Task: estimate the SevenNet-0 (machine-learned potential) result for LaLuAl2O6 [P-3m1] (remark: without LO-TO splitting).
Answer: highest phonon wavenumber at q = 0 (without LO–TO splitting) 855 cm^-1

When ZnSe (F-43m) is measured, the volume is 22.55 Å³/atom (diffraction).
Task: estimate the GGA-PBE result for sphalerite ZnSe.
Answer: atomic volume 23.5 Å^3/atom

Experiment gives SiC (P63mc) a band gap of 3.26 eV (4H, indirect).
Q: What does r²SCAN give for 4H-SiC [P63mc]?
A: The calculated E_gap is 2.62 eV.

Q: What does GGA-PBE give for TaNbO5 [#1]?
A: The mh* (harmonic average over directions) is 1.993 m0.

Experiment gives unstrained VO2 (C2/m) a volume of 11.42 Å³/atom (diffraction).
Q: What does GGA-PBEsol give for VO2(B) [C2/m] (-2% uniaxial strain along [100])?
A: The atomic volume is 11.0 Å^3/atom.

Q: What does GGA-PBE give for Cr2WMoN4 [#156] ((0001) plane strained biaxially by -3%, remaining dimensions unchanged)?
A: The calculated E_gap is 0.00 eV.

Task: estimate the GFN1-xTB (tight binding) result for WMo3S7Se [#156] ([1-100] axis strained uniaxially by -3%) (remark: doubtful: it relaxed to a cell whose proportions differ from the given one's by over 8%).
Answer: atomic volume 17.4 Å^3/atom

Task: estimate the PET-OMat-S (machine-learned potential) result for ordered AgCl0.5Br0.5 [#166] (biaxially strained by -3% in the (0001) plane).
Answer: total energy per atom referenced to zero strain 5.487 meV atom⁻¹ and mean biaxial stress (tension positive) -1.238 GPa

Q: What does GFN1-xTB (tight binding) give for ordered WS1.75Se0.25 [#6] ([010] axis strained uniaxially by +1%)?
A: The mh* (harmonic average over directions) is 0.660 m0, the total energy per atom referenced to zero strain is 1.010 meV atom⁻¹ and the tension-positive uniaxial stress is 1.842 GPa.

Task: estimate the GGA-PBE result for ZnSnSi2O7 [#5].
Answer: enthalpy of formation -2.09 eV per atom

Q: What does HSE06@PBE give for Ge2SiN4 [#74] (biaxially strained by -1% in the (001) plane)?
A: The calculated min. direct gap is 3.517 eV.

Task: estimate the SCAN result for spinel CdSc2S4.
Answer: atomic volume 22.3 Å^3/atom

Q: What does r2SCAN+D3(BJ) give for Tl4Ga4SSe7 [Pm] (remark: doubtful: it includes the strain energy of another functional's geometry)?
A: The enthalpy of formation is -0.47 eV per atom.

Q: What does r²SCAN give for cubic perovskite SrNbO3 [Pm-3m] (-1.5% biaxial strain in the (001) plane)?
A: The calculated E_gap is 0.00 eV.

Q: What does HSE06@PBE give for InAl2P3 [P3m1] (+2% uniaxial strain along [1-100])?
A: The calculated min. direct gap is 2.420 eV.

Task: estimate the PBE+D3(BJ) result for ordered In0.25Ga0.75Te [#156].
Answer: atomic volume 31.1 Å^3/atom